- Bi₃Se₄ in R3̄m, no. 166, +0.8% uniaxial strain along [1-100]: r²SCAN+rVV10 volume 29.1 Å³ per atom [experiment: unstrained Bi3Se4 (R-3m): volume 29.67 Å³/atom (diffraction)]
- Lu₂GdNi₆Al₉ in P6/mmm, no. 191: PBE+U volume 15.7 Å³ per atom
- ordered In₀.₅Al₀.₅BN₂ in P3m1, no. 156: PBEsol volume 9.2 Å³ per atom
- NaAu₂ in Fd3̄m, no. 227, -0.5% biaxial strain in the (001) plane: PBE volume 20.8 Å³ per atom [experiment: unstrained NaAu2 (Fd-3m): volume 20.16 Å³/atom (diffraction)]
- CuAl in Pm3̄m, no. 221: EAM (force field) volume 14.0 Å³ per atom [experiment: CuAl (C2/m): volume 14.03 Å³/atom (diffraction)]
- Sr₂MnMoO₆ in Fm3̄m, no. 225, at 2 GPa: PBEsol volume 11.3 Å³ per atom [experiment: Sr2MnMoO6 (P21/c) at ambient pressure: volume 12.81 Å³/atom (diffraction)]
- TaWS₄ in P6̄m2, no. 187: PBE+D3(BJ) volume 18.1 Å³ per atom
- Ir₆PbGe in P6̄m2, no. 187: PBE (remark: doubtful) volume 15.6 Å³ per atom
- CuPt-ordered In₀.₅Al₀.₅P in R3m, no. 160, at 2 GPa: PBEsol volume 22.2 Å³ per atom
- CaMgNH in I4₁md, no. 109, +1.5% biaxial strain in the (100) plane: PET-OMAD-S+D3(BJ) (machine-learned potential) volume 12.9 Å³ per atom
- trigonal Te in P3121, +2% biaxial strain in the (0001) plane: PBEsol+D3(BJ) volume 31.8 Å³ per atom [experiment: unstrained Te (P3221): volume 33.77 Å³/atom (diffraction)]
- CdHg₅Te₆ in P1, no. 1: r2SCAN volume 32.5 Å³ per atom
- TiSi₂C₃ in I4̄m2, no. 119, -2% biaxial strain in the (001) plane: PBE volume 11.1 Å³ per atom
- ordered Sn₀.₃Ge₀.₄Si₀.₃ in Cm, no. 8: MACE-MPA-0 (machine-learned potential) volume 25.7 Å³ per atom
- spinel ZnIn2O4 in Fd-3m, +1% biaxial strain in the (001) plane: PBE volume 13.4 Å³ per atom
- RbAu (rubidium auride) in Pm3̄m, no. 221: revPBE volume 36.5 Å³ per atom [experiment: volume 34.41 Å³/atom (293 K, diffraction)]